Task: estimate the TASK result for hawleyite (CdS) (+2.25% shear strain between [110] and [001]).
Answer: CBM effective mass 0.21 m_e
When unstrained CdS (hexagonal, P63mc) is measured, the electron mass is 0.21 m_e.

Q: What does DFT (r2SCAN) give for Sr₂TiMoO₆ (strontium titanium molybdenum oxide) (Fm3̄m, #225)?
A: The average volume per atom is 12.2 Å³/atom.

Task: estimate the hybrid DFT (HSE06) result for Ga₂Te₅ (gallium telluride) (I4/m, #87) (+3.38% shear strain between [001] and [100]).
Answer: calculated min. direct gap 1.688 eV, E(ε) − E(0) 1.628 meV per atom and shearing stress 0.475 GPa
In experiments on Ga2Te5 (I4/m), the smallest direct gap is 1.36 eV (film, optical absorption corrected for scattering).

Task: estimate the SevenNet-0 (machine-learned potential) result for TaWS₂Se₂ (Pm, #6) (remark: doubtful: it includes the strain energy of another functional's geometry).
Answer: ΔHf -0.80 eV atom⁻¹

Task: estimate the MACE-MPA-0 (machine-learned potential) result for ZrPd₅Ga intermetallic (P4/mmm, #123).
Answer: Voigt–Reuss–Hill shear modulus 54.82 GPa, Young's modulus E in the Hill approximation 146.2 GPa, second-order elastic constant C11 211.7 GPa, second-order elastic constant C12 127.2 GPa, second-order elastic constant C13 114.2 GPa and second-order elastic constant C33 189.7 GPa

Q: What does DFT (LDA) give for Ti₂Ni intermetallic (I4/mcm, #140)?
A: The average volume per atom is 13.9 Å³/atom.
Experimentally, Ti2Ni (Fd-3m) has a volume of 15.11 Å³/atom (diffraction).

Task: estimate the DFT (PBEsol) result for Nb₄Au₃ intermetallic (P6/mmm, #191).
Answer: second-order elastic constant C33 362.4 GPa, second-order elastic constant C44 79.13 GPa, Hill-averaged Poisson ratio 0.336, isotropic aggregate VP 4.788 km/s, vt (polycrystal) 2.382 km/s and Debye temperature from elastic constants 306.9 K

Task: estimate the r2SCAN+D3(BJ) result for Sc₂CI₂ (P3̄m1, #164).
Answer: Voigt–Reuss–Hill shear modulus 26.47 GPa, Young's modulus E in the Hill approximation 66.02 GPa, second-order elastic constant C11 146.1 GPa, second-order elastic constant C12 41.89 GPa and second-order elastic constant C13 8.38 GPa

Task: estimate the DFT (r2SCAN) result for Ba₃GeAlSn₂ (Imm2, #44) (-4.5% uniaxial strain along [100]).
Answer: lattice parameter a 4.374 angstrom, length of lattice vector b 5.302 angstrom, c 20.63 angstrom, crystallographic density Dx 5.199 g/cc, average nearest-neighbour interatomic distance 3.018 angstrom and min. Al–1NN distance 2.498 angstrom

Task: estimate the HSEsol result for TaNb₂MoS₈ (tantalum niobium molybdenum sulfide) (P6̄m2, #187).
Answer: electronic density of states near the Fermi level (within about 0.4 eV) 0.429 states/eV per atom

Q: What does DFT (PBEsol) give for PtTa₂O₆ (platinum tantalum oxide) (P4₂/mnm, #136)?
A: The ΔHf is -2.14 eV atom⁻¹.

Q: What does B3LYP give for Li₂HAsS₄ (P1, #1)?
A: The calculated min. direct gap is 3.503 eV.

Q: What does rev-vdW-DF2 give for InB₃N₂P₂ (Pmm2, #25) (-3% biaxial strain in the (010) plane)?
A: The average volume per atom is 13.3 Å³/atom.

Task: estimate the DFT (PBEsol) result for PbGeSeO₆ (P312, #149) (+1.5% uniaxial strain along [0001], other dimensions held).
Answer: E(ε) − E(0) 1.264 meV per atom and uniaxial stress (+ tensile, − compressive) 2.091 GPa

Q: What does DFT (r2SCAN) give for Ta₅C₃P₂ (R3̄m, #166) (-3% uniaxial strain along [0001])?
A: The lattice parameter a is 3.268 angstrom, the c is 41.47 angstrom, the crystallographic density Dx is 13.02 g/cc, the average nearest-neighbour interatomic distance is 2.281 angstrom, the min. P–1NN distance is 2.518 angstrom and the maximum first-shell P–neighbour separation r_max is 2.533 angstrom.

Task: estimate the hybrid DFT (HSE06) result for BeCd6S7 (R3m).
Answer: ΔHf -0.73 eV atom⁻¹

Q: What does MACE-MPA-0 (machine-learned potential) give for a two-dimensional structure of Sn₂NbS₆ (tin niobium sulfide)?
A: The ΔHf is -0.54 eV atom⁻¹.

Task: estimate the DFT (PBEsol) result for RhAg₃Cu₄ intermetallic (P2/m, #10) (+0.8% biaxial strain in the (001) plane).
Answer: electronic density of states near the Fermi level (within about 0.2 eV) 0.477 states/eV per atom, E(ε) − E(0) 1.547 meV per atom and average in-plane normal stress (+ tensile, − compressive) 2.144 GPa

Q: What does PBEsol+DMFT give for Co₃PdNi₂ intermetallic (P2/m, #10)?
A: The maximum PM-phase persistent d-shell moment is 1.405 Bohr magnetons, the max. d-shell μ_inst is 1.804 Bohr magnetons and the quasiparticle mass renormalization is 3.346.

Task: estimate the r2SCAN-L result for HfRh₆Ga intermetallic (P4/mmm, #123).
Answer: electronic density of states near the Fermi level (within about 0.2 eV) 0.815 states/eV per atom

Task: estimate the PET-OMat-S (machine-learned potential) result for HfTiO₄ (hafnium titanium oxide) (Pmmn, #59).
Answer: average volume per atom 10.7 Å³/atom

Task: estimate the HSE06+D3 result for C₁₃H₆Cl₂N₃O₂ (P2₁/c, #14) (-4.5% biaxial strain in the (001) plane, other dimensions held).
Answer: calculated electronic band gap 1.26 eV

Q: What does TASK give for PbCd4Se5 (R3m)?
A: The calculated min. direct gap is 2.172 eV.

Task: estimate the DFT (r2SCAN) result for AuSbO2 (R-3m) (-3% biaxial strain in the (0001) plane) (remark: doubtful: the gap is so narrow that the bands may be crossed or inverted).
Answer: calculated electronic band gap 0.13 eV